Within r²SCAN, As-site Bi in famatinite-type Cu3AsSe4 (site fraction 1/4) is found to have a lattice constant a of 5.597 Å, a lattice constant c of 11.19 Å, a mean distance from the doped site to its 4 nearest neighbours of 2.718 Å and a change in volume per atom of 2.324 %.
Sc3In2Te6 in C2/m was studied in TM, where its density of states within about 0.4 eV of the Fermi level equals 0.275 states/eV per atom.
Within HSE06@PBE, an isolated sheet of monoclinic In3Ga3Se4Te2 in Cm (1-layer) is found to have a theoretical band gap of 2.01 eV.
I-site Br (site 2 of 2) in a sheet of Bi2STeI2 (site fraction 1/12) was studied in SCAN (remark: doubtful), where its ionization energy equals 6.38 eV.
Within GGA-PBEsol, a (010)-oriented surface of orthorhombic CoNiSi2 in Pmc2_1 (slab thickness = 5.8 Å) is found to have a work function of 4.38 eV.
A (11-20)-oriented surface of rhombohedral Cd3ZnSTe3 in R3m (slab thickness = 6.6 Å) was studied in optPBE-vdW (remark: doubtful: it includes the strain energy of another functional's geometry), where its surface energy equals 0.34 J/m².
Within HSE06, the (101) surface of ZrNi2Ge3 in I4/mmm (7.7 Å film) (remark: doubtful: it includes the strain energy of another functional's geometry) is found to have a surface energy of 1.71 J/m².
Within WC, a (010)-oriented surface of monoclinic Cu2CdIn2Se5 in Cm (slab thickness = 6.2 Å) (remark: doubtful: the gap is so narrow that the bands may be crossed or inverted) is found to have a theoretical band gap of 0.04 eV.
Within vdW-DF-C09, NbO-type MoN is found to have a density of states within about 0.4 eV of the Fermi level of 0.366 states/eV per atom.
Within HSE06, a (110)-oriented surface of orthorhombic Ba4P2O in Cmce (slab thickness = 16.2 Å) is found to have an electron affinity of 1.30 eV.
Within r²SCAN, the (110) surface of AgZn4 in C2/m (10.5 Å film) is found to have a work function of 4.33 eV.
LaIrZn in Imma was studied in HSE06, where its bulk modulus equals 107 GPa.
Within r²SCAN, W-site Nb (next to 8 W) in tetragonal Ta4W5 in I4/mmm (site fraction 1/15) is found to have a substitution energy of 0.07 eV.
Sc-site K in AlB2-type ScB2 in P6/mmm (site fraction 1/8) was studied in AM05, where its density of states within about 0.4 eV of the Fermi level equals 0.313 states/eV per atom.
An isolated sheet of monoclinic W2S3Te in P2/m (1-layer) was studied in HISS, where its theoretical band gap equals 2.24 eV.
A neutral Fe-site vacancy (site 1 of 5) in tetragonal Fe14AlSi in P4/mmm (32-atom simulation cell) was studied in PBEsol+DMFT, where its largest lasting moment of a d shell in the paramagnet equals 2.255 μB and its largest instantaneous moment of a d shell equals 2.569 μB.
An isolated sheet of monoclinic Ti2ZrMoSe8 in C2/m (1-layer) was studied in HSEsol, where its theoretical band gap equals 0.00 eV.
Within HSE06, a (100)-oriented surface of tetragonal TbAgTe2 in P-42_1m (slab thickness = 6.9 Å) (remark: not the ground state) is found to have a magnetic moment of 1.50 μB per atom.
tetragonal Mg2IrSi2 in P4/mbm was studied in WC (remark: doubtful: it includes the strain energy of another functional's geometry), where its formation energy equals -0.49 eV per atom.
Within PET-OMat-S (machine-learned potential), HfZrAsP in R3m is found to have a shear modulus (Hill average) of 74.36 GPa, a Young's modulus (Hill average) of 187.3 GPa, an elastic constant C11 of 208.0 GPa, an elastic constant C12 of 66.11 GPa, an elastic constant C13 of 105.3 GPa and an elastic constant C33 of 204.9 GPa.
Within r²SCAN, tetragonal Pt5Au in P4/mmm is found to have a density of states within about 0.4 eV of the Fermi level of 1.283 states/eV per atom.
Within GGA-PBEsol, S-site Bi (next to 1 Ag, 2 Y and 1 Zr) in orthorhombic YAgZrS4 in Imma (site fraction 1/16) (remark: doubtful) is found to have a net spin moment of the cell of 0.116 μB and a largest spin moment on one atom of 0.032 μB.
Within r²SCAN, orthorhombic Co6Al5Ge in Cmmm (remark: doubtful) is found to have a volume of 11.4 Å³ per atom.
Within LDA, face-centered cubic Co is found to have a density of states within about 0.4 eV of the Fermi level of 1.273 states/eV per atom, a spin polarisation near the Fermi level of -56.05 % and a largest spin moment on one atom of 1.621 μB. In experiments on Co (cubic close-packed (fcc), nanocrystalline, Fm-3m), the ordered moment is 1.8 μB (film, 21.6 nm, for Co, 300 K, SQUID magnetometry).
Within GGA-PBEsol, a (001) film of Fe2Ir5Ni2 (about 11 Å thick (on the ordered crystal's own axes)) (remark: not the ground state) is found to have a density of states within about 0.2 eV of the Fermi level of 1.226 states/eV per atom, a spin polarisation near the Fermi level of -0.32 % and a largest spin moment on one atom of 2.870 μB.
A neutral Sb-site vacancy in tetragonal FrMnSb in P4/nmm (24-atom simulation cell) was studied in GGA-PBEsol (remark: doubtful), where its net spin moment of the cell equals 0.009 μB and its largest spin moment on one atom equals 4.000 μB.
Within r²SCAN, TiInAl2N4 in Pm is found to have a volume of 12.2 Å³ per atom.
Within HSE06, a (010)-oriented surface of double perovskite Sr2YSbO6 (slab thickness = 8.8 Å) is found to have a mean distance to the nearest neighbour of 2.071 Å, a distance between the film's outermost nuclei of 7.828 Å and a shortest distance between two atoms of 1.893 Å.
Within r²SCAN, a neutral B interstitial in FeCoPt2 in I4/mmm (32-atom cell) is found to have a density of states within about 0.4 eV of the Fermi level of 0.471 states/eV per atom, a spin polarisation near the Fermi level of -40.94 %, a net spin moment of the cell of 46.82 μB and a largest spin moment on one atom of 3.376 μB.
Within GGA-PBEsol, a neutral Fe-on-Hf antisite (next to 7 Co and 1 Fe) in Hf3FeCo2 in P-3m1 (36-atom cell, from the pure elements) is found to have a formation energy of 1.39 eV.
Within HSE06, a neutral Gd-site vacancy in hexagonal CsGdS2 in P6_3/mmc (32-atom simulation cell) is found to have a theoretical gap between filled and empty levels of 0.000 eV and a largest spin moment on one atom of 6.874 μB.
trigonal La3In2Ga in P-3m1 was studied in GGA-PBEsol, where its formation energy equals -0.52 eV per atom.